First-principles data

Q: What does HISS give for tetragonal Ti3WAl2 [P4/mmm]?
A: The DOS within ~0.2 eV of EF is 0.325 states/eV per atom.

In experiments on PrPt5 (P6/mmm), the volume is 18.10 Å³/atom (diffraction).
Task: estimate the PET-OMat-S (machine-learned potential) result for orthorhombic PrPt5 [Cmmm].
Answer: volume per atom 18.9 Å3/atom

Q: What does SevenNet-0 (machine-learned potential) give for orthorhombic Ga2Al2In3P7 [Imm2] (remark: without LO-TO splitting)?
A: The ω_max(Γ) is 388 cm-1.

Task: estimate the PET-OMAD-S (machine-learned potential) result for rhombohedral GaAlO3 [R3c].
Answer: volume per atom 9.1 Å3/atom

Task: estimate the DFT (r2SCAN) result for LiInSSe [I212121] (+3% uniaxial strain along [100], other dimensions held).
Answer: strain-induced change in total energy 3.138 meV/atom and uniaxial stress (+ tensile, − compressive) 1.349 GPa

Task: estimate the SCAN0 result for trigonal CdZn2Se3 [P3m1].
Answer: calculated direct gap Eg,dir 2.750 eV

Q: What does DFT-PBEsol give for cubic Ca3PbF8 [Pm-3m] (+1.6% biaxial strain in the (001) plane)?
A: The strain-induced change in total energy is 3.627 meV/atom and the average in-plane normal stress (+ tensile, − compressive) is 2.508 GPa.

Task: estimate the hybrid DFT (HSE06) result for rhombohedral Ga2AlBP4 [R3m] (remark: doubtful: it includes the strain energy of another functional's geometry).
Answer: E_form -0.36 eV per atom

Q: What does DFT-PBEsol give for Cd5S3Se2 [I-4m2] (-1% uniaxial strain along [001]) (remark: without LO-TO splitting)?
A: The ω_max(Γ) is 276 cm-1.

Task: estimate the vdW-DF3-opt1 result for MgLaNO [P4/mmm] (remark: without LO-TO splitting).
Answer: ω_max(Γ) 490 cm-1

Q: What does hybrid DFT (HSE06) give for rhombohedral PbAl4Sb4S [R3m]?
A: The calculated band gap Eg is 1.07 eV.

Task: estimate the DFT-PBEsol result for Gd2O2S [P-3m1] (on the lattice of Er2O2S) (remark: without LO-TO splitting).
Answer: ω_max(Γ) 458 cm-1

Q: What does DFT-PBEsol give for Al2Tl2SSe3 [P3m1] (-3% biaxial strain in the (0001) plane, other dimensions held) (remark: without LO-TO splitting)?
A: The ω_max(Γ) is 408 cm-1.

Q: What does PET-OMat-S (machine-learned potential) give for monoclinic Nb2CoPd3 [C2]?
A: The isotropic shear modulus μ (Hill approximation) is 60.95 GPa, the isotropic Young's modulus in the Voigt–Reuss–Hill (VRH) scheme is 163.8 GPa, the highest zone-center phonon frequency of the computed cell is 236.3 cm-1, the alloy formation enthalpy from the Immm parent compounds NbPd2 and NbCo2 is 54.60 meV/atom, the Poisson's ratio νH in the Hill approximation is 0.344 and the polycrystalline longitudinal sound velocity is 5.024 km/s.

Task: estimate the DFT-PBEsol result for NbZrCN [R3m].
Answer: DOS within ~0.2 eV of EF 0.329 states/eV per atom and Fermi-surface average of vF 6.791 10⁵ m/s

Q: What does TASK give for tetragonal Na2HgSiSe4 [I-42m]?
A: The average electron effective mass is 0.74 mₑ.

Task: estimate the SevenNet-0 (machine-learned potential) result for rhombohedral InAl3P2As2 [R3m] (+2% biaxial strain in the (0001) plane).
Answer: volume per atom 24.0 Å3/atom

Task: estimate the B3PW91 result for MgHfIrAl [F-43m].
Answer: calculated direct gap Eg,dir 2.398 eV and median photon energy hν for optical transitions 4.593 eV

Task: estimate the DFT-PBEsol result for K2YBiSeS3 [Pm].
Answer: isotropic shear modulus μ (Hill approximation) 25.68 GPa, isotropic Young's modulus in the Voigt–Reuss–Hill (VRH) scheme 64.03 GPa, highest zone-center phonon frequency of the computed cell 249.3 cm-1, alloy formation enthalpy from the P2/m parent compounds K2YBiS4 and K2YBiSe4 7.415 meV/atom, Poisson's ratio νH in the Hill approximation 0.247 and polycrystalline longitudinal sound velocity 4.214 km/s

Q: What does DFT (r2SCAN) give for trigonal BaBiSbO6 [P312]?
A: The volume per atom is 16.7 Å3/atom.

Q: What does r2SCAN+rVV10 give for CaPbZr2O6 [Imm2]?
A: The average electron effective mass is 0.57 mₑ.

Task: estimate the HISS result for monoclinic CuBi2MnO6 [C2/m] (remark: not the ground state).
Answer: net magnetization 0.40 μB/atom

Q: What does DFT-PBEsol give for orthorhombic B4PAs2Sb [Pmm2]?
A: The average electron effective mass is 0.30 mₑ.

Q: What does hybrid DFT (HSE06) give for monoclinic CsRbCu2BrCl3 [Cm]?
A: The volume per atom is 29.5 Å3/atom.

Task: estimate the hybrid DFT (HSE06) result for Ta2NbWRu2 [Cmmm] (+3% uniaxial strain along [001]) (remark: without LO-TO splitting).
Answer: ω_max(Γ) 240 cm-1

When unstrained InSe (rhombohedral, R3m) is measured, a = 4 Å (X-ray diffraction) and the density is 5.53 g/cm³.
Q: What does r2SCAN+D3(BJ) give for rhombohedral InSe (+1.2% biaxial strain in the (0001) plane)?
A: The unit cell dimension a is 4.072 Å, the c is 25.08 Å, the calculated density is 5.363 g/cm³, the mean NN distance is 2.656 Å, the minimum first-shell distance around In is 2.656 Å and the longest In bond length in the first coordination shell is 2.789 Å.

Q: What does TM give for Ba2MnZn2As2O2 [I4/mmm] (+1% biaxial strain in the (001) plane, other dimensions held)?
A: The DOS within ~0.2 eV of EF is 0.102 states/eV per atom, the near-EF spin polarization is -10.32 % and the largest local spin magnetic moment μ_spin is 4.285 μB.

Q: What does DFT (r2SCAN) give for BeInAlS4 [I-4]?
A: The average electron effective mass is 0.29 mₑ.

Task: estimate the DFT-PBEsol result for tetragonal PbGe5 [P-4m2] (remark: without LO-TO splitting).
Answer: ω_max(Γ) 266 cm-1

Task: estimate the hybrid DFT (HSE06) result for tetragonal Cd2OTe [I-42d].
Answer: calculated band gap Eg 0.48 eV

Q: What does DFT (r2SCAN) give for monoclinic AlGeP [Cm] (remark: doubtful)?
A: The ε(0) is 11.4.

Q: What does DFT (r2SCAN) give for Ga2Te5 [I4/m]?
A: The lowest q = 0 optical phonon frequency ν_opt (minus sign if imaginary) is 65.82 cm-1, the one-third of the trace of the high-frequency dielectric tensor is 12.08 and the long-wavelength index of refraction (isotropic average) is 3.476.